Simulation summary

GW (G0W0@r2SCAN) predicts that a two-dimensional (2D) nanosheet of monoclinic PtSe2Br2 [C2/m, #12] (3-layer-thick film) has a calculated min. direct gap of 1.921 eV.
r²SCAN predicts that rhombohedral InAlSe2 (11-20) [R3m, #160] (3.7 Å thick) has a calculated min. direct gap of 1.261 eV.
HSE predicts that rhombohedral BZO (11-20) [R-3c, #167] (11.8 Å thick) has a calculated min. direct gap of 5.158 eV. When bulk BaZrO3 (cubic perovskite, Pm-3m) is measured, the smallest direct gap is 4.86 eV (UV-visible transmittance).
HSEsol+SOC predicts that a slab cut parallel to the (11-20) plane of MgCuAs (film thickness ~8 Å, plane indexed on the ordered lattice, Cd replacing the outermost Mg atoms) has a calculated min. direct gap of 0.674 eV.
HISS gives tetragonal cadmium(II) sulfide (101) [P42/mnm, #136] (10.7 Å thick) a calculated min. direct gap of 3.030 eV. Experimentally, bulk CdS (P63mc) has a band gap of 2.5 eV (298 K).
HSE predicts that tetragonal Ti2Pd2GaBi (110) [I-42d, #122] (4.3 Å thick) has a calculated min. direct gap of 0.322 eV.
HISS predicts that tetragonal Hg2SSe (110) [I-42d, #122] (6.4 Å thick) has a calculated min. direct gap of 1.836 eV.
HSE06+D3(BJ) gives monoclinic TiSn4S9Se [Cm, #8] (remark: doubtful: differences from other cells or methods may come from unequal k-meshes, smearings or other settings) a calculated min. direct gap of 1.442 eV.
HSE predicts that tetragonal LaPtAs (110) [I41md, #109] (5.9 Å thick) has a calculated min. direct gap of 0.745 eV.
v2-sregTM predicts that tetragonal Cs2TeCl4Br2 [I4/mmm, #139] has a calculated min. direct gap of 2.759 eV.
HSE06+D3 predicts that a two-dimensional (2D) nanosheet of hexagonal cadmium(II) bromide [P63mc, #186] (2-layer-thick film) has a calculated min. direct gap of 4.328 eV and a hole conductivity effective mass (directional harmonic mean) of 1.083 mₑ. When bulk CdBr2 (R-3m) is measured, the band gap is 4.5 eV.
HSE gives the (010) surface of Rb2CaBr4 [C2/m] (10.8 Å film) a calculated min. direct gap of 4.816 eV.
HISS gives monoclinic Cd3SSe2 [Cc, #9] a calculated min. direct gap of 2.047 eV.
GGA-PBEsol gives rhombohedral InAl3PAs3 (11-20) [R3m, #160] (6.1 Å thick) a calculated min. direct gap of 0.430 eV.
HSE gives monoclinic In3Ga2P4Sb [Cm, #8] a calculated min. direct gap of 1.067 eV.
HSE gives the (110) surface of ZnPo [F-43m] (20.0 Å film) a calculated min. direct gap of 0.978 eV.
GAM gives orthorhombic SrScCuTe3 (110) [Cmcm, #63] (8.0 Å thick) a calculated min. direct gap of 1.280 eV.
HSE12s gives alpha-dimagnesium tricarbide (100) (7.9 Å thick) a calculated min. direct gap of 1.661 eV.
rVV10 gives hexagonal Al2C (11-20) [P63/mmc, #194] (9.3 Å thick) (remark: doubtful: the gap is so narrow that the bands may be crossed or inverted) a calculated min. direct gap of 0.120 eV.
HSE gives monoclinic RbVCl6 [C2/m, #12] a calculated min. direct gap of 1.949 eV.
HSE predicts that the (010) surface of Pb3SnSe4 [C2/m] (10.7 Å film) has a calculated min. direct gap of 0.237 eV.
SCAN+rVV10 predicts that hexagonal NaIBr2 [P63/mmc, #194] has a calculated min. direct gap of 1.550 eV.
HISS+SOC gives monoclinic Mg2Cd3STe4 [Cm, #8] a calculated min. direct gap of 2.157 eV.
HSE gives tetragonal BaCaTe4 [P4/nbm, #125] a calculated min. direct gap of 1.517 eV.